DFT results

Calculations on NiLiC₂O₆ [R3̄] with HSE06 yield a magnetic moment of 0.10 μB/atom.

With DD-RSH-CAM, we obtain for Be₂SSe [I4̄2d] a theoretical band gap of 4.12 eV.

With r2SCAN, we obtain for Nb₅Te₄ [I4/m] (shear strain of +1.12% between the [001] and [100] directions) a theoretical band gap of 0.00 eV.

Calculations on Mo₃VSe₅Te₃ [P3m1] with r2SCAN+rVV10 yield a formation energy of -0.43 eV/atom.

Calculations on In5GaAlN7 [R3m] with PET-OMAD-S (machine-learned potential) yield a formation energy of -0.04 eV/atom.

Calculations on chalcopyrite silver gallium ditelluride (+1% strain along the [110] axis, no transverse cell relaxation) with r2SCAN yield an electron effective mass of 0.07 m_e.

Calculations on SnGeO₂ [Pc] ((010) biaxial strain, ε∥ = +1%, ε⊥ = 0) with rev-vdW-DF2 yield an onset of strong absorption (10 per μm) of 2.943 eV, a reflectance at 589 nm of 23.43 %, a refractive index at 589 nm of 2.875, an extinction coefficient at 589 nm of 0.048, a refractive index at 193 nm of 1.537 and an extinction coefficient at 193 nm of 1.212.

With r2SCAN, we obtain for Mg₄SSe₂Te [C222] (uniaxial strain ∥ [001]: -1.6%) an electron effective mass of 0.24 m_e.

With MACE-MPA-0 (machine-learned potential), we obtain for Mg3Nb6O11 [P-3m1] (-2.25% biaxial strain in the (0001) plane, other dimensions held) an energy relative to the unstrained cell of 14.29 meV/atom and a mean in-plane stress, positive in tension of -8.909 GPa.

With PBEsol, we obtain for LiTaPtZn [F-43m] a volume of 14.2 Å³/atom.

Calculations on PbRb₂Te₂ [Ibam] ((001) biaxial strain, ε = +0.75%) with r2SCAN yield a theoretical band gap of 1.74 eV.

With r2SCAN, we obtain for zinc selenogallate [Fd3̄m] a volume of 21.9 Å³/atom.

With LDA, we obtain for zinc carbodiimide [P6₃/mmc] an electron effective mass of 0.45 m_e.

With B3LYP, we obtain for C2H6Zn [P21/c] (at 2 GPa) a theoretical band gap of 5.94 eV.

Calculations on Hf4Pd2AgAu5 [I4mm] (I4mm order with 10% unlike pairs) with vdW-DF (remark: doubtful: it includes the strain energy of another functional's geometry) yield an energy relative to the I4mm order with 40% unlike pairs of 7.238 meV/atom.

Calculations on Ga₄Cu₈Mn₂TiZr [I4/mmm] with PET-OMat-S (machine-learned potential) (remark: without LO-TO splitting) yield a highest zone-center phonon of 260 cm-1.

With r2SCAN, we obtain for AlCoRuNb [Pmmm] a bulk modulus of 210 GPa.

With PET-OMAD-S (machine-learned potential), we obtain for Ca₂TlKBr₆ [R3] a lowest optical phonon at the zone centre (negative if imaginary) of 37.92 cm⁻¹.

Calculations on gallium iron oxide [P6₃/mmc] (AFM ↑↓↑↓) with r2SCAN-L yield a magnetic moment of 0.00 μB/atom. When FeGaO3 (orthorhombic Pc2_1n, Pna21) is measured, the saturation moment per atom is 0.09 μB (ceramic, 5 K, vibrating sample magnetometry).

With PBEsol, we obtain for Bi₃Ca₈AsO₂ [Amm2] a formation energy of -1.62 eV/atom.

With mTASK, we obtain for Ga₆Ba₄O₁₂S [I4̄3m] an electron effective mass of 0.50 m_e.

Calculations on Pd2CoSn [F-43m] with SCAN (remark: doubtful: it includes the strain energy of another functional's geometry) yield a formation energy of -0.28 eV/atom.

Calculations on Pd₁₂Mn₃Ta [P4/mmm] with r2SCAN yield a lattice constant a of 3.920 Å, a lattice constant c of 15.63 Å, a density of 11.22 g/cm³ and a mean distance to the nearest neighbour of 2.745 Å.

Calculations on CuMgBa₆ [I4/mmm] with PBEsol yield a volume of 45.7 Å³/atom.